Task: estimate the r2SCAN+SOC result for FeCuN (P4/nmm, tetragonal).
Answer: N(E) within ~0.2 eV of E$_{F}$ 0.456 states/eV per atom, maximum local spin moment 3.259 Bohr magnetons and max. abs. orbital moment on a single atom 0.024 Bohr magnetons

Q: What does BEEF-vdW give for BaPdNiSi (R3m, rhombohedral) (with the lattice vectors of BaPdNiGa)?
A: The N(E) within ~0.2 eV of E$_{F}$ is 0.711 states/eV per atom and the ⟨v$_{F}$⟩ is 4.442 10⁵ m/s.

Task: estimate the LDA result for InGa3NAs3 (Pm).
Answer: N(E) within ~0.2 eV of E$_{F}$ 0.061 states/eV per atom

Task: estimate the optB88-vdW result for VW (Fd-3m) (+0.75% biaxial strain in the (111) plane).
Answer: N(E) within ~0.2 eV of E$_{F}$ 0.885 states/eV per atom and ⟨v$_{F}$⟩ 5.227 10⁵ m/s

Measurements on CuMnAs (tetragonal Cu2Sb type, P4/nmm) find an ordered moment of 3.6 μB (film, for Mn, 300 K, neutron diffraction).
Q: What does HSE06 give for CuMnAs (P4/nmm) (-2% biaxial strain in the (001) plane) (remark: not the ground state; doubtful: it relaxed to a cell whose proportions differ from the given one's by over 8%)?
A: The N(E) within ~0.2 eV of E$_{F}$ is 0.179 states/eV per atom, the spin polarization P close to the Fermi level is -12.62 %, the maximum local spin moment is 4.525 Bohr magnetons, the strain energy is 5.334 meV/atom and the mean in-plane normal stress in the tension-positive convention is -2.636 GPa.

Q: What does PBEsol give for ordered InAs$_{0.25}$P$_{0.75}$ (Pm$\bar{3}$m, cubic) (under uniaxial strain of -2% in the [110] direction)?
A: The N(E) within ~0.2 eV of E$_{F}$ is 0.552 states/eV per atom, the strain energy is 2.062 meV/atom and the stress along the uniaxial loading direction (positive for tension) is -1.631 GPa.

Q: What does BEEF-vdW give for ScAuZnAl (F-43m)?
A: The N(E) within ~0.2 eV of E$_{F}$ is 0.304 states/eV per atom, the ⟨v$_{F}$⟩ is 7.879 10⁵ m/s, the orientationally averaged unscreened plasma frequency is 5.562 eV and the ρ × λ (directional average) is 13.23 10⁻¹⁶ Ω m².

Q: What does SG4 give for CoAl7 (P2/m)?
A: The N(E) within ~0.2 eV of E$_{F}$ is 0.460 states/eV per atom.